Compound, Space group, System, Method, Result, expt.
K4Cd4As2BiSb, #107, (110) in-plane biaxial strain of -3.6%, mBJ, theoretical min. direct gap 0.610 eV, -
Mg2Ti2Ir2InAl, #115, (001) in-plane biaxial strain of +0.5%, HSEsol, theoretical min. direct gap 1.546 eV; optical transition energy (median) 3.224 eV, -
Ca2USb2O10, #12, -, ωB97X, theoretical min. direct gap 9.471 eV, -
SnSbSe, #52, constrained to the SnAsSe lattice, r2SCAN+rVV10, theoretical min. direct gap 1.301 eV, -
C6H14N4O4S2, #2, pressure: 1 GPa, r2SCAN+D3(BJ), theoretical min. direct gap 2.753 eV, -
CClN, Pmmn, on the lattice of CBrN, LDA, theoretical min. direct gap 6.320 eV, -
LaLiCdAs2, #156, -, DSH, theoretical min. direct gap 1.619 eV, -
PtN2, #205, (001) in-plane biaxial strain of -1.6%, r²SCAN, theoretical min. direct gap 2.007 eV, -
CaPbZn2O2S2, P3m1, -, vdW-DF3-opt2, theoretical min. direct gap 2.240 eV, -
YGeTaO6, P42nm, on the lattice of ScGeTaO6, LDA, theoretical min. direct gap 2.627 eV, -
MgCu2SiS4, #31, (001) in-plane biaxial strain of +1%, r2SCAN0, theoretical min. direct gap 4.018 eV, "unstrained MgCu2SiS4 (Pmn21): band gap 3.2 eV (powder, UV/Vis/NIR diffuse reflectance)"
MgCd3S3Se, #47, -, r²SCAN, theoretical min. direct gap 0.533 eV, -
SrLi2S2, #141, -, HSE06, theoretical min. direct gap 4.021 eV, -
HfPt2S2Se4, #8, -, HSE06+D3, theoretical min. direct gap 1.618 eV, -
LaGaH4F2, I4/mmm, on the lattice of LuGaH4F2, B3PW91, theoretical min. direct gap 4.005 eV, -
SnGeO4, #82, -, optB86b-vdW, theoretical min. direct gap 2.813 eV, -
IrSbP, #14, -, HSE06, theoretical min. direct gap 1.560 eV, -
scheelite-type BaWO4, I41/a, -1.2% uniaxial strain along [001], LDA, theoretical min. direct gap 4.685 eV, -
NiPbH6, #166, "under biaxial strain of +2.4% in the (10-10) plane, other dimensions fixed", TPSSh, theoretical min. direct gap 3.168 eV, -
Hf2TiS6, C2/m, on the lattice of Hf2TiSe6, HSE06+D3(BJ), theoretical min. direct gap 1.602 eV, -
NaAg3HfS4, P-43m, -, HSE06, theoretical min. direct gap 3.011 eV, -
C10H6B2F4N4, #12, -, r2SCAN+rVV10, theoretical min. direct gap 4.047 eV, -
Ge2Te5, C2/m, -, B3LYP, theoretical min. direct gap 1.102 eV, -
Ba2CdN2, #139, "+1% uniaxial deformation along [110], cell otherwise fixed", HSE06@PBE, theoretical min. direct gap 1.215 eV, -